First-principles data

Within HISS+SOC, ZrHfAg [P4/nmm] is found to have a volume per atom of 21.4 Å³ per atom.
Within DFT (LDA), H₄SnP₂F₂ [C2/m] (ε_biax = -3% in the (001) plane) is found to have a strain energy per atom of 6.711 meV/atom and an average in-plane stress (tensile positive) of -2.670 GPa.
Within SevenNet-l3i5 (machine-learned potential), Tl₂PdHgI₆ [C2/m] is found to have a volume per atom of 43.5 Å³ per atom.
Cu2TeS [Cmc21] was studied in DFT-PBEsol, where its ΘD (elastic) equals 194.8 K.
Within CAM-B3LYP, alpha-NaAlO2 [R-3m] is found to have a strong-absorption onset (α = 10 μm⁻¹) of 10.43 eV, a spectral reflectance at 589 nm of 4.254 %, a 589 nm refractive index of 1.520, an extinction coefficient at 589 nm of 0.000, a 193 nm refractive index of 1.584 and an extinction coefficient at 193 nm of 0.000. Experiment gives NaAlO2 (Pna21) a refractive index of 1.566 (at 589 nm).
Pb₃Sn₃SeS₅ [Cm] was studied in DFT-HSE06, where its calculated bandgap energy equals 0.97 eV.
Nb₃CN₂ [Amm2] was studied in DFT-HSE06, where its formation energy from the elements equals -0.97 eV per atom.
Within SevenNet-l3i5 (machine-learned potential), Li2InBiCl6 [R-3] (remark: without LO-TO splitting) is found to have a maximum zone-center phonon frequency (no LO-TO splitting) of 262 1/cm.
Lu2NBi [P4/nmm] was studied in MACE-MPA-0 (machine-learned potential), where its volume per atom equals 22.1 Å³ per atom.
beta-Li₃N was studied in DFT-r2SCAN, where its volume per atom equals 8.4 Å³ per atom. In experiments on Li3N (P6/mmm), the volume is 11.36 Å³/atom (diffraction).
Within SevenNet-0 (machine-learned potential), Cu₃SeF₂ [Immm] (remark: doubtful: it relaxed to a cell whose proportions differ from the given one's by over 8%) is found to have a formation energy from the elements of -0.72 eV per atom.
Within AM05, Zn4SSe3 [P-43m] (at 2 GPa) is found to have a calculated minimum direct energy gap of 1.679 eV.
Within DFT-r2SCAN, NbMo2C2 [R-3m] is found to have a c-axis resistivity–mean free path product of 12.06 10⁻¹⁶ Ω m².
RhPd₅ [P4/mmm] (ε_biax = -1% in the (100) plane) was studied in PET-OMat-S (machine-learned potential) (remark: without LO-TO splitting), where its maximum zone-center phonon frequency (no LO-TO splitting) equals 221 1/cm.
Sc2RuIn [P4/mmm] (at 1 GPa) was studied in DFT-HSE06, where its density of states within about 0.2 eV of the Fermi energy equals 0.247 states/eV per atom and its Fermi-surface average of vF equals 7.346 10⁵ m/s.
cubic CdTe (+2.25% shear deformation between [110] and [001]) was studied in bond-order (force field), where its strain energy per atom equals 1.064 meV/atom and its shear stress equals 0.445 GPa.
Within DFT-r2SCAN, InCu₂Sn₄ [R3̄m] is found to have a minimum optical phonon frequency ω_min at the Γ point (imaginary modes negative) of 52.89 1/cm.
Within DFT-PBEsol, NbRu3Si2 [P4/mmm] is found to have a density of states within about 0.2 eV of the Fermi energy of 0.535 states/eV per atom, an arithmetic mean of the Voigt and Reuss shear moduli of 100.5 GPa, a polycrystalline Young's modulus (Hill) of 268.0 GPa, an elastic stiffness c11 of 460.1 GPa, an elastic stiffness c12 of 148.5 GPa and an elastic stiffness c13 of 202.6 GPa.
Within r²SCAN+rVV10, YHAt₂ [P6₃/mmc] (remark: doubtful: it includes the strain energy of another functional's geometry) is found to have a formation energy from the elements of -1.38 eV per atom.
Within DFT-PBEsol, NaInSi [P4/nmm] (cell parameters taken from NaAlSi) is found to have a density of states within about 0.2 eV of the Fermi energy of 0.232 states/eV per atom.
Within PET-OMat-S (machine-learned potential), Sn₃S₂BrCl [Cm] is found to have a formation energy from the elements of -0.70 eV per atom.
Au₃NbSe₃Te [R3m] was studied in DFT-r2SCAN, where its volume per atom equals 28.5 Å³ per atom.
Within PET-MAD-S 1.6 (machine-learned potential), Mg₇Se₂Te₅ [R3m] is found to have a formation energy from the elements of -1.17 eV per atom.
Within SevenNet-0+D3(BJ) (machine-learned potential), Na₂TeCl₄I₂ [I4/m] is found to have a formation energy from the elements of -1.17 eV per atom.